DFT results

| compound | space group | case | functional | remark | result | lab value |
|---|---|---|---|---|---|---|
| NaCl-type Zn0.67Mg0.33O with Ga on 12.5% of cation sites, compensated by 6.25% cation-site vacancies | - | fully relaxed Zn23Mg16Ga6O48 supercell, one special quasi-random structure | LDA | not checked against measurements | a-axis length 4.181 Å | - |
| w-Al0.75Sc0.25N with 6.25% Si and 2.08% compensating vacancies on the cation sublattice | - | (0001) layer biaxially strained by -1%, one Al32Sc12Si3N48 quasirandom cell, no configurational averaging | r²SCAN+rVV10 | not checked against measurements | a-axis length 3.180 Å; c-axis lattice parameter 5.040 Å | - |
| alpha-NaHg | - | c < a < b setting | r2SCAN | - | unit cell dimension a 7.177 Å; lattice parameter b 10.758 Å; c-axis lattice parameter 5.203 Å | a = 7.19, b = 10.79, c = 5.21 Å (diffraction, on the paper's own axes) |
| wurtzite GaN doped with 33.3% La on the cation sites | - | (0001) layer biaxially strained by -2%, one Ga32La16N48 quasirandom cell, no configurational averaging | LDA | not checked against measurements | a-axis length 3.327 Å; c-axis lattice parameter 5.566 Å | - |
| wurtzite-type ZnO with sodium substituted on 4.17% and boron on 4.17% of the cation sites | - | fully relaxed Zn44Na2B2O48 supercell, one special quasi-random structure | LDA | not checked against measurements | a-axis length 3.165 Å; c-axis lattice parameter 5.125 Å | - |
| polar orthorhombic HfO2 whose cation sites are 6.25% Al and 3.12% Ti, with 1.56% of the O sites vacant to compensate | - | fully relaxed Hf29Al2TiO63 supercell, one special quasi-random structure | r2SCAN | not checked against measurements | a-axis length 5.250 Å; lattice constant b 4.997 Å; c-axis lattice parameter 5.044 Å | - |
| Ti-doped zinc-blende Al0.75Sc0.25N (12.5% of cation sites) with 4.17% compensating cation vacancies | - | fully relaxed Al28Sc12Ti6N48 supercell, one special quasi-random structure | r2SCAN | not checked against measurements | a-axis length 4.542 Å | - |
| (Sc, P) co-doped anatase TiO2 (1 Sc_Ti + 1 P_Ti in 8 f.u.) | - | lowest in energy of the configurations sampled, Cm structure relaxed to zero stress, undistorted anatase axes a ≤ b | LDA | not checked against measurements | unit-cell dimension a 3.580 Å; lattice parameter b 3.722 Å; c-axis lattice constant 9.881 Å; cell volume per formula unit 32.92 Å^3 | - |
| polar orthorhombic HfO2 (space group 29) with cation-site Sc at 6.25% and compensating O vacancies on 1.56% of the O sublattice | - | (001) layer biaxially strained by +2%, one Hf30Sc2O63 quasirandom cell, no configurational averaging | PBEsol | not checked against measurements | a-axis length 5.326 Å; lattice constant b 5.118 Å; c-axis lattice parameter 4.994 Å | - |
| coherent rutile TiO2/ZrO2 multilayer with periodic (110) stacking | - | 1 and 1 cation planes in turn, stress-free, space group Pc, the ideal rutile cell's axes a ≤ b | PBEsol | not checked against measurements | unit-cell dimension a 4.755 Å; lattice parameter b 4.755 Å; c-axis lattice constant 3.125 Å; cell volume per formula unit 35.32 Å^3; maximum deviation of the cell angles from 90° 1.4 deg | - |
| perovskite-type SrSnO3 | - | (001) film, biaxial ε∥ = +1%, SG Pnma, pc axes a ≤ b | LDA | not checked against measurements | unit-cell dimension a 4.046 Å; lattice parameter b 4.046 Å; c-axis lattice constant 3.972 Å; cell volume per formula unit 65.01 Å^3; mean bridging-anion bond angle between neighbouring octahedra 155.7 deg | - |
| wurtzite-type AlN with magnesium substituted on 4.17% and germanium on 4.17% of the cation sites | - | fully relaxed Al44Mg2Ge2N48 supercell, one special quasi-random structure | r2SCAN | not checked against measurements | a-axis length 3.117 Å; c-axis lattice parameter 4.997 Å | - |
| layered hexagonal (held flat) AlN with Mg on 16.7% of the cation sites and V on 8.33% of the cation sites | - | stress-free, one quasi-random Al36Mg8V4N48 cell | LDA | not checked against measurements | a-axis length 3.322 Å; c-axis lattice parameter 4.119 Å | - |
| perovskite-type LaScO3 | - | P21/m film in (001) orientation, strained +2% along both in-plane directions, a ≤ b in the pseudocubic basis | PBEsol | not checked against measurements | unit-cell dimension a 4.108 Å; lattice parameter b 4.108 Å; c-axis lattice constant 3.970 Å; cell volume per formula unit 66.97 Å^3; mean bridging-anion bond angle between neighbouring octahedra 147.6 deg; maximum deviation of the cell angles from 90° 1.4 deg | - |
| Gd-substituted Al0.83Sc0.17N in the rocksalt structure (Gd cation-site fraction 16.7%) | - | fully relaxed Al32Sc8Gd8N48 supercell, one special quasi-random structure | PBEsol | not checked against measurements | a-axis length 4.330 Å | - |
| r-TiO2 (rutile phase) | - | (001) thin film at an equibiaxial strain of 0%, P42/mnm phase, axes of the rutile prototype with a ≤ b | LDA | not checked against measurements | unit-cell dimension a 4.552 Å; lattice parameter b 4.552 Å; c-axis lattice constant 2.919 Å; cell volume per formula unit 30.24 Å^3 | - |
| AlN in the wurtzite structure with 12.5% Mg and 12.5% Hf cation substitution and with doped and dopant-free cation planes alternating along c | - | σ = 0, Al36Mg6Hf6N48 supercell | r²SCAN+rVV10 | not checked against measurements | a-axis length 3.194 Å; c-axis lattice parameter 5.058 Å | - |
| ZrO2 in the polar orthorhombic Pca2₁ phase with La on 12.5% of the cation sublattice, layered by filling adjacent cation planes ⊥ b in turn, and charge-compensating vacancies on 3.12% of O sites | - | σ = 0, Zr28La4O62 supercell | PBEsol | not checked against measurements | a-axis length 5.283 Å; lattice constant b 5.137 Å; c-axis lattice parameter 5.149 Å | - |
| Ti-doped polar orthorhombic ZrO2 (Pca2₁) with Ti on 6.25% of cation sites | - | (111) layer biaxially strained by -1%, one Zr30Ti2O64 quasirandom cell, no configurational averaging | r2SCAN | not checked against measurements | a-axis length 5.259 Å; lattice constant b 5.031 Å; c-axis lattice parameter 5.064 Å | - |
| Ti-doped polar orthorhombic Hf0.5Zr0.5O2 (Pca2₁) with Ti on 6.25% of cation sites | - | fully relaxed Hf15Zr15Ti2O64 supercell, one special quasi-random structure | LDA | not checked against measurements | a-axis length 5.185 Å; lattice constant b 4.976 Å; c-axis lattice parameter 4.999 Å | - |
| ZrO2:(Ga,Ta) in the polar Pca2₁ phase, on 3.12% and 3.12% of cation sites respectively | - | fully relaxed Zr30GaTaO64 supercell, one special quasi-random structure | r2SCAN | not checked against measurements | a-axis length 5.288 Å; lattice constant b 5.059 Å; c-axis lattice parameter 5.087 Å | - |
| perovskite-type SrHfO3 | - | (111) film at 0% biaxial strain, space group Pnma, pseudocubic axes a ≤ b ≤ c | r²SCAN+rVV10 | not checked against measurements | unit-cell dimension a 4.070 Å; lattice parameter b 4.080 Å; c-axis lattice constant 4.080 Å; cell volume per formula unit 67.75 Å^3; mean bridging-anion bond angle between neighbouring octahedra 157.5 deg; maximum deviation of the cell angles from 90° 0.1 deg | - |
| wurtzite Al0.75Sc0.25N doped with 33.3% Ga on the cation sites | - | fully relaxed Al20Ga16Sc12N48 supercell, one special quasi-random structure | r²SCAN+rVV10 | - | a-axis length 3.238 Å; c-axis lattice parameter 5.097 Å | - |
| Na3B20 | Cmmm | axes c < a < b | r2SCAN | - | unit cell dimension a 5.676 Å; lattice parameter b 18.622 Å; c-axis lattice parameter 4.127 Å | a = 5.701, b = 18.695, c = 4.151 Å (diffraction, on the paper's own axes) |
| Cs5Hg19 | I4/m | - | r2SCAN | - | unit cell dimension a 12.087 Å; c-axis lattice parameter 11.020 Å | a = 11.803, c = 10.814 Å (diffraction) |
| (Ga, H) co-doped anatase TiO2 (1 Ga_Ti + 1 H_i in 8 f.u.) | - | lowest in energy of the arrangements tried, cell shape and volume relaxed, space group P1, parent anatase cell axes with a ≤ b | PBEsol | not checked against measurements | unit-cell dimension a 3.759 Å; lattice parameter b 3.769 Å; c-axis lattice constant 9.632 Å; cell volume per formula unit 34.11 Å^3; maximum deviation of the cell angles from 90° 0.4 deg | - |
| layered hexagonal (held flat) GaN with La on 16.7% of the cation sites | - | clamped to the wurtzite phase's (0001) plane at +2% biaxial strain, one quasi-random Ga40La8N48 cell | r2SCAN | not checked against measurements | a-axis length 3.388 Å; c-axis lattice parameter 5.257 Å | - |
| polar orthorhombic (Pca21) HfO2 with Zr on 50% of the cation sites | - | stress-free, one quasi-random Hf16Zr16O64 cell | PBEsol | - | a-axis length 5.242 Å; lattice constant b 5.034 Å; c-axis lattice parameter 5.056 Å | - |
| SrTiO3 (perovskite, 8 f.u.) with Mg-for-Ti substitution (×1) and O vacancy (×1) | - | lowest-energy configuration found, zero stress, space group P1, pseudocubic axes with a ≤ b ≤ c | r²SCAN+rVV10 | not checked against measurements; its symmetry isn't settled | unit-cell dimension a 3.893 Å; lattice parameter b 3.902 Å; c-axis lattice constant 3.906 Å; cell volume per formula unit 59.34 Å^3; mean bridging-anion bond angle between neighbouring octahedra 173.3 deg | - |
| zinc blende Ga0.75Sc0.25N with Lu on 2.08% of the cation sites | - | stress-free, one quasi-random Ga35Sc12LuN48 cell | r²SCAN+rVV10 | not checked against measurements | a-axis length 4.596 Å | - |
| La,F-codoped polar orthorhombic HfO2 (Pca2₁) with La on 3.12% of cation sites and F on 1.56% of anion sites | - | fully relaxed Hf31LaO63F supercell, one special quasi-random structure | r2SCAN | not checked against measurements | a-axis length 5.262 Å; lattice constant b 5.055 Å; c-axis lattice parameter 5.083 Å | - |
| NiSi2 | Fm-3m | - | r2SCAN | - | unit cell dimension a 5.3861 Å | a = 5.406 Å (cubic Fm-3m, diffraction) |